tetragonal Ti8CN3 in #115, B_N (site 1 of 2), site fraction 1/6
functional: optPBE-vdW
remark: doubtful: it includes the strain energy of another functional's geometry
substitution energy E_sub: 3.6 eV

tetragonal TiV2Ge2 in #127
functional: GGA-PBEsol
volume: 14 Å³ per atom

trigonal In2Ga2SSe3 in #156, V_In⁰ (next to 1 In and 3 Se), 32 atoms per supercell
functional: LDA
remark: doubtful: the moment doesn't fit the electron count, so bands are partly filled on this k-mesh
total magnetic moment per cell: 0.778 μB
highest spin moment of any atom: 0.263 μB

La5Cu4Zn in P4/mmm, (110) surface, 7.6 Å film
functional: GGA-PBEsol
DOS within ~0.2 eV of EF: 1.115 states/eV per atom

tetragonal MgIn2Po4 in #121, (101) surface plane, t_film = 5.7 Å
functional: GGA-PBEsol
ionization potential: 5.2 eV

trigonal Hf5NbC3 in #157
functional: r²SCAN
computed Eg: 0.0 eV

rhombohedral Na2ScAgF6 in #146
functional: evGW0@r²SCAN
computed maximum gap around the Fermi energy: 7.193 eV
computed HOMO-LUMO gap: 7.193 eV

orthorhombic Y2IrSi in #38
functional: r²SCAN+D3(BJ)-ATM+SOC
DOS within ~0.2 eV of EF: 0.621 states/eV per atom
⟨vF⟩: 3.157 10⁵ m/s

hexagonal Zr6AlGaP in #174
functional: HSE06
computed Eg: 0.0 eV

Cr4CoGaS8 in F-43m, Bi substituting for S (next to 1 Co and 3 Cr), 1 in 32
functional: HSE06
total magnetic moment per cell: 57 μB
highest spin moment of any atom: 3.304 μB

D03 Fe3Ge
functional: GGA-PBEsol
DOS within ~0.2 eV of EF: 0.775 states/eV per atom
⟨vF⟩: 2.732 10⁵ m/s
spin polarisation near the Fermi level: -18.26 %
highest spin moment of any atom: 2.527 μB
measured: Fe3Ge (Pm-3m): ordered moment = 2.2 μB (for Fe, by magnetisation measurements)

tetragonal Ca4MgAg5 in #123
functional: LDA
DOS within ~0.4 eV of EF: 0.559 states/eV per atom